When trigonal Al2CF2 in P-3m1 is calculated with HSE06, the calculated band-gap energy is 2.2 eV.
When cubic AgPdTi6 in Pm-3 is calculated with r2SCAN, the density of states N(E) averaged over approximately E_F ± 0.2 eV is 1.180 states/eV per atom, the G_H is 46.60 GPa, the VRH Young's modulus is 125.6 GPa, the elastic constant C11 is 226.1 GPa, the elastic constant C12 is 92.62 GPa and the elastic constant C44 is 36.52 GPa.
When orthorhombic KNa2P in Pmmn (-0.75% (001) biaxial strain) is calculated with WC, the E(ε) − E(0) is 0.310 meV per atom and the avg. in-plane stress (+ = tension) is -0.242 GPa.
We ran HSE06 on tetragonal CsRb3S2 in P-4m2 and found that its calculated lowest direct bandgap is 2.865 eV.
When cubic AuCa3N in Pm-3m (uniaxial strain ε = -1.2% along [001]) is calculated with r2SCAN+SOC, the cell volume per atom is 22 Å³/atom. Experimentally, unstrained AuCa3N (Pm-3m) has a volume of 22.42 Å³/atom (diffraction).
When trigonal As4In6PSb in P3m1 is calculated with PET-MAD-S 1.6 (machine-learned potential), the cell volume per atom is 29 Å³/atom.
We ran r2SCAN+D3(BJ)-ATM on tetragonal BiOPSr4 in I4mm and found that its formation energy from the elements is -1.8 eV per atom.
When tetragonal Li3O4Re in I-42m (at 5 GPa) is calculated with SCAN, the cell volume per atom is 10 Å³/atom.
When RbAgSnCl6 in P312 is calculated with PBEsol, the formation energy from the elements is -1.1 eV per atom.
When InP (biaxially strained by +2% in the (110) plane, cell otherwise fixed) is calculated with LDA+SOC, the calculated band-gap energy is 0.3 eV. When unstrained InP (cubic (-43m), F-43m) is measured, the band gap is 1.35 eV.
When double perovskite Sr2AlTaO6 in Fm-3m (+3% biaxial strain in the (110) plane, other dimensions held) is calculated with HSE06, the calculated band-gap energy is 5.0 eV.
When MoW5 in C2/m is calculated with r2SCAN, the cell volume per atom is 16 Å³/atom.
When orthorhombic CdHg3SeTe3 in Amm2 is calculated with LDA, the lowest ω_opt(Γ) (< 0 if imaginary) is 16.95 cm^-1.
We ran sX-LDA on wurtzite MgTe and found that its calculated band-gap energy is 3.1 eV. Measurements on it find a band gap of 3.49 eV (β, wurtzite, direct).
When monoclinic Cd4MgSe5TeZn in Cm (biaxially strained by -3% in the (001) plane, cell otherwise fixed) is calculated with r2SCAN0+SOC, the calculated lowest direct bandgap is 2.590 eV, the E(ε) − E(0) is 19.64 meV per atom and the avg. in-plane stress (+ = tension) is -3.966 GPa.
We ran DSH on Li6PO5Br in F-43m and found that its calculated lowest direct bandgap is 9.163 eV.
We ran GW (G₀W₀@HSE06) on CsBr in R3m and found that its calculated band-gap energy is 6.9 eV. As measured, CsBr (Pm-3m) has a band gap of 7.3 eV.
We ran SCAN on wurtzite CdS (uniaxial strain ε = +1% along [0001]) and found that its E(ε) − E(0) is 0.513 meV per atom and its σ_uniaxial (tensile > 0) is 0.690 GPa.
When rhombohedral AlNaO6Pb2 in R3 is calculated with SCAN, the formation energy from the elements is -1.7 eV per atom.
We ran r2SCAN on monoclinic CdMgS3Zn in Cm and found that its directional harmonic mean hole mass ⟨1/m_h*⟩⁻¹ is 0.537 mₑ.
When CeOHI in R-3m is calculated with rVV10, the elastic constant C13 is 16.47 GPa, the elastic constant C33 is 51.90 GPa, the elastic constant C44 is 9.05 GPa and the Voigt-Reuss-Hill Poisson ratio ν_VRH is 0.277.
We ran r2SCAN on monoclinic Ba2Cd2Cu2S5 in C2/m (uniaxial [001] strain of +2%, laterally clamped) and found that its mean nearest-neighbour distance is 2.533 Å, its shortest Cu–neighbor distance in the first coordination shell is 2.288 Å and its longest Cu–neighbour distance in the first coordination sphere is 2.306 Å.
When trigonal C2N2Nb3V in P3m1 is calculated with r2SCAN+SOC, the density of states N(E) averaged over approximately E_F ± 0.2 eV is 0.576 states/eV per atom.
When Ag3Al5 in Fmm2 is calculated with PET-OMAD-S (machine-learned potential), the cell volume per atom is 16 Å³/atom.